Computed values

Compound	Symmetry	System	Theory	Remark	Result	measured
MoS₂	-	2D form, at the lattice parameters of TaS₂	r2SCAN	-	CBM depth below vacuum 5.18 eV	-
orthorhombic MgSiN₂	-	-	PBEsol	-	volume 10.7 A^3/atom	-
SnSiS4	C2	-	SCAN	-	electron effective mass 0.73 m_0	-
trigonal Zr₄SSe₆Te	P3m1, #156	-	rev-vdW-DF2	-	theoretical band gap 0.00 eV	-
SnSb	P63/mmc	-	PBE	-	volume 30.1 A^3/atom	SnSb (Fm-3m): volume 28.79 Å³/atom (diffraction)
InScO3	C2/m	on the lattice of InGaO3	PBEsol	-	harmonic average of the effective mass of holes over crystal directions 2.156 m_0	-
Heusler LuCu₂In	Fm3̄m, #225	-	PET-MAD-S 1.6 (machine-learned potential)	without LO-TO splitting	ω_max(Γ) 164 cm⁻¹	-
rhombohedral MgSc₄CdAl₂	R3̄m, #166	(101̄0) plane strained biaxially by -1%	PET-OMat-S (machine-learned potential)	-	volume 20.6 A^3/atom	-